[PBEsol] orthorhombic RuPtS4 in Cmmm, 6 GPa: a = 7.387 Å, unit-cell edge length b = 7.426 Å, c-axis length = 3.683 Å, mass density = 6.976 g/cc, mean nearest-neighbour distance = 2.284 Å, minimum first-shell distance around Ru = 2.264 Å
[PBE] hexagonal Ta2WN3 in P-6: a = 5.198 Å, c-axis length = 2.918 Å, mass density = 14.29 g/cc, mean nearest-neighbour distance = 2.082 Å, minimum first-shell distance around N = 2.040 Å, first-shell N bond distance (max.) = 2.174 Å
[PBEsol] Ge3Si in Cm, -3% biaxial strain in the (001) plane: a = 12.77 Å, unit-cell edge length b = 3.861 Å, c-axis length = 11.41 Å, mass density = 4.797 g/cc, mean nearest-neighbour distance = 2.376 Å, minimum first-shell distance around Ge = 2.360 Å
[PBE] Pb3Sn2Se2Te3 in I4mm, -1.5% uniaxial strain along [110]: a = 4.473 Å, c-axis length = 32.28 Å, mass density = 7.199 g/cc, mean nearest-neighbour distance = 3.026 Å, minimum first-shell distance around Sn = 3.034 Å, first-shell Sn bond distance (max.) = 3.401 Å
[PBE+U] Sr4RhVO8 in P4/mmm: a = 3.938 Å, c-axis length = 12.56 Å
[PBEsol] trigonal NiCuAl2 in P3m1: a = 2.742 Å, c-axis length = 8.049 Å, mass density = 5.583 g/cc, mean nearest-neighbour distance = 2.459 Å
[PBE+D3(BJ)] tetragonal MoOS in P4/nmm: a = 3.219 Å, c-axis length = 7.799 Å, mass density = 5.920 g/cc, mean nearest-neighbour distance = 2.248 Å
[PBEsol] orthorhombic perovskite strontium zirconium oxide in Pnma, uniaxially strained by +1.5% along [010]: a = 5.797 Å, unit-cell edge length b = 8.285 Å, c-axis length = 5.734 Å, mass density = 5.471 g/cc, mean nearest-neighbour distance = 2.178 Å, minimum first-shell distance around Zr = 2.088 Å [observed: SrZrO3 (perovskite, Pnma): a = 4.101 Å (on the paper's own axes); unstrained SrZrO3 (Pnma): density 5.48 g/cm³]
[r2SCAN] orthorhombic SnGeSi2O8 in Immm: a = 5.736 Å, unit-cell edge length b = 6.135 Å, c-axis length = 6.298 Å, mass density = 5.627 g/cc, mean nearest-neighbour distance = 1.821 Å, minimum first-shell distance around Ge = 1.863 Å
[PBEsol] MnFePtNi9 in Amm2, +1.2% biaxial strain in the (001) plane: a = 3.568 Å, unit-cell edge length b = 5.067 Å, c-axis length = 14.90 Å, mass density = 10.28 g/cc, mean nearest-neighbour distance = 2.446 Å, minimum first-shell distance around Pt = 2.521 Å
[PBE+D3(BJ)] trigonal ordered WS1.5Se0.5 in P3m1: a = 3.183 Å, c-axis length = 12.28 Å, mass density = 8.366 g/cc, mean nearest-neighbour distance = 2.430 Å
[PBE] monoclinic SnGe6SeTe6 in Cm: a = 7.686 Å, unit-cell edge length b = 4.235 Å, c-axis length = 24.49 Å, mass density = 5.880 g/cc, mean nearest-neighbour distance = 2.821 Å, angle β between the conventional lattice vectors a and c = 97.69 degrees
[r2SCAN] tetragonal Ca2TiZrO6 in P4/mmm, 4 GPa: a = 5.586 Å, c-axis length = 3.985 Å, mass density = 4.210 g/cc, mean nearest-neighbour distance = 2.112 Å, minimum first-shell distance around Zr = 1.993 Å, first-shell Zr bond distance (max.) = 2.038 Å
[r2SCAN] trigonal ordered Ta0.5Nb0.5N in P3m1, 10 GPa: a = 3.102 Å, c-axis length = 18.09 Å, mass density = 9.973 g/cc, mean nearest-neighbour distance = 1.953 Å, minimum first-shell distance around N = 1.943 Å, first-shell N bond distance (max.) = 2.093 Å
[PBEsol] monoclinic InGaPAs in Pm: a = 7.077 Å, unit-cell edge length b = 4.066 Å, c-axis length = 7.082 Å, mass density = 5.033 g/cc, mean nearest-neighbour distance = 2.445 Å, angle β between the conventional lattice vectors a and c = 109.9 degrees
[r2SCAN+D3(BJ)] β-germanium(IV) bromide, 3 GPa: a = 9.457 Å, unit-cell edge length b = 6.351 Å, c-axis length = 9.533 Å, mass density = 4.642 g/cc, mean nearest-neighbour distance = 2.269 Å, minimum first-shell distance around Br = 2.266 Å [observed: GeBr4 (P21/c): a = 10.183, b = 6.779, c = 10.292 Å (single crystal, 93 K, single-crystal X-ray diffraction, on the paper's own axes)]
[PBE] rhombohedral Zn6AlBi in R-3m: a = 4.331 Å, c-axis length = 27.55 Å, mass density = 6.994 g/cc, mean nearest-neighbour distance = 2.685 Å
[PBEsol] orthorhombic La2TiO5, (001) plane strained biaxially by -2%: a = 10.74 Å, unit-cell edge length b = 3.824 Å, c-axis length = 11.66 Å, mass density = 5.627 g/cc, mean nearest-neighbour distance = 2.063 Å, minimum first-shell distance around La = 2.372 Å [observed: La2TiO5 (Pnma): a = 11.009, b = 3.943, c = 11.406 Å (diffraction, on the paper's own axes); unstrained La2TiO5 (Pnma): density 5500 kg/m³]
[PBEsol] cubic RuCuAl in F-43m: a = 5.605 Å, mass density = 7.226 g/cc, mean nearest-neighbour distance = 2.427 Å
[PBEsol] rhombohedral In4GaP3Sb2 in R3m, (11-20) plane strained biaxially by -3%: a = 4.204 Å, c-axis length = 51.29 Å, mass density = 5.347 g/cc, mean nearest-neighbour distance = 2.531 Å, minimum first-shell distance around In = 2.495 Å, first-shell In bond distance (max.) = 2.756 Å
[PBEsol] L12 TiZn3 in Pm-3m: a = 3.856 Å, mass density = 7.065 g/cc, mean nearest-neighbour distance = 2.727 Å [observed: a = 3.94 Å (L1_2)]
[PBE] orthorhombic Zr2Mn3Si4 in Cmce: a = 5.262 Å, unit-cell edge length b = 14.16 Å, c-axis length = 6.872 Å
[PBEsol] orthorhombic FeCoB in Fmmm, (100) plane strained biaxially by +0.8%: a = 4.099 Å, unit-cell edge length b = 6.995 Å, c-axis length = 7.192 Å, mass density = 8.090 g/cc, mean nearest-neighbour distance = 2.108 Å, minimum first-shell distance around Co = 2.120 Å
[r2SCAN] trigonal zinc(II) sulfide in P3m1: a = 3.809 Å, c-axis length = 49.77 Å, mass density = 4.140 g/cc, mean nearest-neighbour distance = 2.332 Å, min. NN distance for Zn = 2.332 Å [observed: ZnS (phase not stated): density 4100 kg/m³, or 4.1 g/cm³ (Ag-activated scintillator)]
[PBEsol] GaAl2B3N6 in Cm, +3% uniaxial strain along [100]: a = 10.89 Å, unit-cell edge length b = 2.812 Å, c-axis length = 6.802 Å, mass density = 3.979 g/cc, mean nearest-neighbour distance = 1.667 Å, minimum first-shell distance around Ga = 1.848 Å
[PBE] orthorhombic Fe2Pt3Ni3 in Cmmm, 10 GPa: a = 7.484 Å, unit-cell edge length b = 7.509 Å, c-axis length = 3.583 Å, mass density = 14.40 g/cc, mean nearest-neighbour distance = 2.560 Å, minimum first-shell distance around Ni = 2.526 Å
[LDA] rhombohedral Li2TaNbO6 in R-3, uniaxially strained by +0.8% along [0001]: a = 5.088 Å, c-axis length = 13.75 Å, mass density = 6.200 g/cc, mean nearest-neighbour distance = 1.952 Å, minimum first-shell distance around Nb = 1.970 Å, first-shell Nb bond distance (max.) = 1.970 Å
[PBE] tetragonal TaVTe8 in P422, (110) plane strained biaxially by +1.2%: a = 6.594 Å, c-axis length = 6.989 Å, mass density = 6.846 g/cc, mean nearest-neighbour distance = 2.853 Å, minimum first-shell distance around Te = 2.849 Å, first-shell Te bond distance (max.) = 3.236 Å
[PBEsol] CsAuBr2Cl in Cm, +1% biaxial strain in the (100) plane: a = 10.68 Å, unit-cell edge length b = 10.85 Å, c-axis length = 7.776 Å, mass density = 5.422 g/cc, mean nearest-neighbour distance = 2.693 Å, minimum first-shell distance around Cs = 3.793 Å
[PBE+D3(BJ)] 1T-titanium(IV) selenide, (0001) plane strained biaxially by +1%: a = 3.516 Å, c-axis length = 5.827 Å, mass density = 5.477 g/cc, mean nearest-neighbour distance = 2.548 Å, minimum first-shell distance around Ti = 2.548 Å, first-shell Ti bond distance (max.) = 2.548 Å [observed: unstrained TiSe2 (hexagonal, P-3m1): a = 3.54, c = 6.007 Å, density 5.26 g/cm³]
[PBE] orthorhombic LaRe2SiC in Cmcm: a = 4.085 Å, unit-cell edge length b = 11.00 Å, c-axis length = 7.382 Å, mass density = 11.04 g/cc, mean nearest-neighbour distance = 2.248 Å
[PBEsol] wurtzite magnesia, uniaxially strained by +2.4% along [0001]: a = 3.278 Å, c-axis length = 5.143 Å, mass density = 2.797 g/cc, mean nearest-neighbour distance = 1.978 Å, minimum first-shell distance around Mg = 1.978 Å, first-shell Mg bond distance (max.) = 1.997 Å [observed: unstrained MgO (periclase, Fm-3m): density 3.56 g/cm³ (listed as specific gravity)]